Cr2MoO9 [Cmmm] by PBEsol -> DOS within ~0.4 eV of EF 0.336 states/eV per atom, spin polarisation in the vicinity of the Fermi level -6.79 %, maximum atom-resolved spin moment 0.050 μB
α-lithium antimonide by WC -> C33 75.04 GPa, C44 17.31 GPa
marcasite iron(II) disulfide [Pnnm, No. 58], [001] axis strained uniaxially by +0.8% by LDA (remark: without LO-TO splitting) -> highest phonon wavenumber at q = 0 (without LO–TO splitting) 493 cm⁻¹; vs lab value: unstrained FeS2 (Pnnm): highest zone-centre phonon 455 cm⁻¹ (Raman scattering)
Al4VNbSc2Sb4 [C222, No. 21], ε_biax = -0.8% in the (010) plane by MACE-MPA-0 (machine-learned potential) -> strain energy Es 1.396 meV per atom, mean in-plane normal stress in the tension-positive convention -1.447 GPa
Nb4TiCN4 [C2/m, No. 12], [100] axis strained uniaxially by +2% by r²SCAN -> longest N–X distance (X = first-shell neighbor) 2.270 Å, strain averaged over the two transverse directions -0.631 %
magnesium phosphide [Pn-3m, No. 224] by PBE+D3 -> heat of formation -0.38 eV atom⁻¹; vs lab value: Mg3P2 (Ia-3): formation enthalpy -464.6 kJ/mol (298 K, relative to white phosphorus)
MoTi [Cmmm, No. 65] by PET-OMat-S (machine-learned potential) -> heat of formation -0.08 eV atom⁻¹
ordered In1.5Al0.5O3 [R3, No. 146] by PBE -> volume 12.0 Å³ per atom
CuNaSe [P4/nmm, No. 129], [110] axis strained uniaxially by +1.2% by WC -> calculated energy gap 0.00 eV
HfTiCN [R3m, No. 160] by LDA -> DOS within ~0.2 eV of EF 0.300 states/eV per atom, average Fermi velocity 6.620 10⁵ m/s
zirconium silicate [F-43m, No. 216] by PBE -> volume 23.9 Å³ per atom; vs lab value: ZrSiO4 (I41/amd): volume 10.88 Å³/atom (diffraction)
LuBiO3 [P3m1, No. 156] by WC -> orientationally averaged effective hole mass (harmonic average) 0.555 m_0
HgCdSTe [R3m] by PBEsol -> lattice constant a 4.358 Å, lattice constant c 21.46 Å, crystallographic density Dx 6.669 g/cm³, average nearest-neighbor distance 2.613 Å, minimum distance from S to its nearest neighbors 2.544 Å, longest S–X distance (X = first-shell neighbor) 2.601 Å
ordered Zr0.25Ti0.75Si2 [Amm2, No. 38], [010] axis strained uniaxially by +1.6% by PBEsol -> DOS within ~0.4 eV of EF 0.297 states/eV per atom, strain energy Es 2.501 meV per atom, uniaxial stress (+ tensile, − compressive) 3.510 GPa
PbSnO2Te [I4mm], on the lattice of PbSnO2Se by PBEsol -> DOS within ~0.2 eV of EF 0.342 states/eV per atom
Bi2Cu3Ag3 [Pmm2, No. 25], ε_biax = -3% in the (001) plane by PBE -> lattice constant a 4.328 Å, length of lattice vector b 5.631 Å, lattice constant c 6.206 Å, crystallographic density Dx 10.23 g/cm³, average nearest-neighbor distance 2.726 Å, minimum distance from Ag to its nearest neighbors 2.653 Å
CuInAl [Amm2] by PBE -> longest Cu–X distance (X = first-shell neighbor) 2.813 Å
tantalum(V) nitride [Imm2, No. 44], ε_biax = -3% in the (001) plane by LDA -> volume 10.7 Å³ per atom; vs lab value: unstrained Ta3N5 (Cmcm): volume 12.73 Å³/atom (diffraction)
Ni2PdRuSi8 [P4/mmm, No. 123] by PBE -> DOS within ~0.4 eV of EF 0.258 states/eV per atom
AlInO3 [C2/m, No. 12] by HSE06@PBE -> calculated energy gap 4.28 eV
MnCo [R-3m] by MEAM (force field) -> volume 11.5 Å³ per atom
NbSi2C3 [I-4m2], -1% uniaxial strain along [001] by LAK -> DOS within ~0.2 eV of EF 0.440 states/eV per atom
Ag4C2N3F3 [P-62m, No. 189] by vdW-DF2 (remark: doubtful: it relaxed to a cell whose proportions differ from the given one's by over 8%) -> DOS within ~0.4 eV of EF 0.433 states/eV per atom
Hf3Ta3BC5 [Cm], +0.8% biaxial strain in the (001) plane by PBE -> DOS within ~0.4 eV of EF 0.265 states/eV per atom
ZrHf2SiO8 [Amm2, No. 38] by PBE (remark: doubtful: it includes the strain energy of another functional's geometry) -> heat of formation -3.10 eV atom⁻¹
tellurium [C2/m, No. 12] by PBE+D3(BJ) -> volume 31.3 Å³ per atom; vs lab value: Te (P3121): volume 34.00 Å³/atom (diffraction)
Ge5CSi10 [P1] by PBEsol -> calculated energy gap 0.00 eV
NbSSe, sheet by PBE (remark: without LO-TO splitting) -> highest phonon wavenumber at q = 0 (without LO–TO splitting) 356 cm⁻¹
hafnia [P4_2/nmc, No. 137] by PBE -> mean clamped-ion dielectric constant 4.936, polarization-averaged long-wavelength refractive index 2.222, optical birefringence (extraordinary minus ordinary) -0.095; vs lab value: HfO2 (phase not stated): electronic permittivity 4 (from refractive index squared), refractive index 2.08 (at 600 nm, 298 K)
MnCd3As2I2 [P3m1, No. 156], AFM, alternating (10-10) planes by HSE06 -> total magnetic moment per atom 0.00 μB/atom
rhombohedral BTO [R3m, No. 160], [0001] axis strained uniaxially by -4.5% by PET-OMat-S (machine-learned potential) -> strain energy Es 18.90 meV per atom, uniaxial stress (+ tensile, − compressive) -10.50 GPa
Ge3C [P-4m2, No. 115] by GFN1-xTB (tight binding) -> volume 18.3 Å³ per atom